Formula  Space group  Case  Theory  Remark  Result  observed
rhombohedral germanium monotelluride  -  6 GPa  DFT-r2SCAN  -  lowest zone-center optical phonon frequency (negative if imaginary) 81.86 cm^-1  -
Yb2Ti2O7  Fd-3m  +3% biaxial strain in the (001) plane  DFT-PBEsol  -  lowest zone-center optical phonon frequency (negative if imaginary) -97.61 cm^-1; one-third of the trace of the high-frequency dielectric tensor 6.073; long-wavelength index of refraction (isotropic average) 2.464; birefringence (ne − no) -0.038  -
ordered In₀.₅Ga₀.₅S  -  freestanding sheet, lattice parameters set to InGaSe₂ values  PET-OMat-S (machine-learned potential)  -  lowest zone-center optical phonon frequency (negative if imaginary) 52.66 cm^-1  -
ordered Sn₀.₇₅Ge₀.₂₅  P4̄m2  -  PW91  -  lowest zone-center optical phonon frequency (negative if imaginary) 42.17 cm^-1  -
t-tellurium  -  under biaxial strain of +1.5% in the (101̄0) plane  PET-OMAD-S (machine-learned potential)  -  lowest zone-center optical phonon frequency (negative if imaginary) 69.19 cm^-1  -
cubic strontium difluoride  -  -  AM05  -  lowest zone-center optical phonon frequency (negative if imaginary) 204.1 cm^-1; one-third of the trace of the high-frequency dielectric tensor 2.245; long-wavelength index of refraction (isotropic average) 1.498; birefringence (ne − no) 0.000  electronic permittivity = 2.07 (on a single crystal), refractive index = 1.438 (single crystal, at 589 nm, undoped, refractometer)
ordered AlAs₀.₅P₀.₅  R3m  +1.5% (112̄0) biaxial strain, out-of-plane dimension fixed  DFT-PBEsol  -  lowest zone-center optical phonon frequency (negative if imaginary) 63.32 cm^-1; one-third of the trace of the high-frequency dielectric tensor 9.029; long-wavelength index of refraction (isotropic average) 3.005  -
Li₂Nb₂O₃S₃  R3  -  SevenNet-l3i5 (machine-learned potential)  -  lowest zone-center optical phonon frequency (negative if imaginary) 38.62 cm^-1  -
α-magnesium dichloride  -  under biaxial strain of +1% in the (0001) plane  PBE+D3(BJ)  -  lowest zone-center optical phonon frequency (negative if imaginary) 155.6 cm^-1; one-third of the trace of the high-frequency dielectric tensor 2.857  -
ordered Sn₀.₁₂₅Si₀.₈₇₅  P3m1  lattice parameters set to GeSi₇ values  DFT-PBEsol  -  lowest zone-center optical phonon frequency (negative if imaginary) 47.01 cm^-1  -
HfSi  Cmmm  -  DFT (LDA)  -  lowest zone-center optical phonon frequency (negative if imaginary) 92.94 cm^-1  -
hcp cadmium metal  P6₃/mmc  under biaxial strain of -3% in the (0001) plane  DFT-PBEsol  doubtful: the k-mesh, or the interpolation on it, may be too coarse  lowest zone-center optical phonon frequency (negative if imaginary) 41.29 cm^-1  -
P2Se  I41/amd  -  PET-OMAD-S (machine-learned potential)  -  lowest zone-center optical phonon frequency (negative if imaginary) -39.51 cm^-1  -
SnGe₄S₂Se₃  R3m  -  DFT-PBE  -  lowest zone-center optical phonon frequency (negative if imaginary) 37.54 cm^-1  -
SOD-magnesia  -  under biaxial strain of -2% in the (001) plane  DFT-PBE  -  lowest zone-center optical phonon frequency (negative if imaginary) 178.9 cm^-1; one-third of the trace of the high-frequency dielectric tensor 2.587  unstrained MgO (Fm-3m): electronic permittivity = 3 (from n squared)
Hf₂ZrS₆  C2/m  -4.5% (001) biaxial strain, out-of-plane dimension fixed  PET-OMat-S+D3(BJ) (machine-learned potential)  -  lowest zone-center optical phonon frequency (negative if imaginary) 58.28 cm^-1  -